Calculated properties

Na2ZrF6 (space group P-31m) by r2SCAN0 => formation enthalpy -3.72 eV/atom
monoclinic FeLaO$_{6}$SrTc (space group #4) by r2SCAN meta-GGA => net magnetic moment μ 0.00 μB/atom
Mn5Pd13Ge2 (space group Amm2) by DFT (PBE) => net magnetic moment μ 1.16 μB/atom
orthorhombic Sn$_{2}$Ta (space group #70) by DFT (PBE) => cell volume per atom 22.7 Å^3/atom [expt.: volume 22.04 Å³/atom (diffraction)]
monoclinic O$_{2}$Te (space group #7) by r2SCAN meta-GGA => density ρ 5.59 g/cm^3, decomposition energy (negative if stable) 36 meV per atom, cohesive energy (E$_{coh}$) 3.67 eV/atom [expt.: O2Te (P41212): cohesive energy 3.57 eV per atom (heats of formation); O2Te (α (paratellurite), P41212): density 6 g/cm³ (single crystal)]
tetragonal GePt$_{3}$ (space group #127) by r2SCAN meta-GGA => density ρ 17.89 g/cm^3, decomposition energy (negative if stable) 38 meV per atom, cohesive energy (E$_{coh}$) 5.51 eV/atom, D(E$_{F}$) 0.17 per eV per atom
triclinic Ca$_{2}$Fe$_{3}$O$_{7}$ (space group #2), double counting: following, kelvin: 600 by PBEsol+DMFT at 600 K => share of the density of states projected onto magnetic ions at the poorer edge of that gap 26 %
hexagonal MnNiP (space group #189) by r2SCAN meta-GGA => net magnetic moment μ 0.00 μB/atom
SrBiO2I (space group I4mm) by r2SCAN+rVV10 => density ρ 6.71 g/cm^3, decomposition energy (negative if stable) 51 meV per atom, cohesive energy (E$_{coh}$) 4.31 eV/atom
double perovskite BiCl$_{6}$Cs$_{2}$Cu by HSE06 with spin-orbit coupling => offset of the lowest direct bandgap above the fundamental bandgap (HSE06 hybrid functional with spin–orbit interaction) 0.55 eV, decrease in the HSE06 bandgap on including SOC 0.55 eV
cubic AuCl$_{6}$Tl (space group #216) by r2SCAN meta-GGA => formation enthalpy -0.49 eV/atom
K3ScV2O8 (space group P-3m1) by r2SCAN+rVV10 => shear modulus G 36 GPa, Young's modulus (Y) 90 GPa